Calculated properties

Task: estimate the r²SCAN result for ZrNbN2 (space group P63/mmc).
Answer: energy of formation -1.53 eV/atom

Task: estimate the r²SCAN+rVV10 result for monoclinic Ga₄AsN₅ (space group Pm) (no spin).
Answer: energy of formation -0.47 eV/atom

Q: What does HSE06 give for rhombohedral B₉C₂N₉ (space group R3m)?
A: The energy of formation is -1.11 eV/atom.

Q: What does HSE06 give for pyrite-type PtAs₂?
A: The energy of formation is -0.65 eV/atom.
As measured, PtAs2 (Pa-3) has a formation enthalpy of -175.7 kJ/mol, or -0.6071 eV/atom (powder, 298 K, torsion effusion decomposition pressures).

Task: estimate the r²SCAN result for Lu2FeCo3 (space group P4332).
Answer: energy of formation -0.20 eV/atom

Q: What does r²SCAN give for orthorhombic TaO₅As (space group P2₁2₁2₁)?
A: The energy of formation is -2.22 eV/atom.

Q: What does r²SCAN give for MgSi2C2 (space group R-3m)?
A: The energy of formation is -0.15 eV/atom.

Q: What does PBEsol give for triclinic InCsSi₇Te₁₂ (space group P1)?
A: The energy of formation is -0.13 eV/atom.

Q: What does r²SCAN give for orthorhombic Nb₂Ta₂CaNa₂O₈ (space group Amm2)?
A: The energy of formation is -2.65 eV/atom.

Q: What does r²SCAN+U give for gamma-NiB₄O₇?
A: The energy of formation is -2.42 eV/atom.

Task: estimate the r²SCAN+rVV10 result for orthorhombic WTe₂I (space group Pmmn).
Answer: energy of formation -0.07 eV/atom

Task: estimate the r²SCAN+U result for triclinic V₃TiO₈ (space group P1).
Answer: energy of formation -2.65 eV/atom

Task: estimate the r²SCAN result for ZrHg3 (space group Pm-3m).
Answer: energy of formation -0.12 eV/atom

Q: What does HSE06 give for monoclinic Sc₂MnSe₂S₂ (space group Cm)?
A: The energy of formation is -1.77 eV/atom.

Task: estimate the rev-vdW-DF2 result for rhombohedral Pb₂Ta₂CS₂ (space group R3̄m).
Answer: energy of formation -0.71 eV/atom

Task: estimate the r²SCAN result for In2Ga3O7 (space group R-3m).
Answer: energy of formation -1.85 eV/atom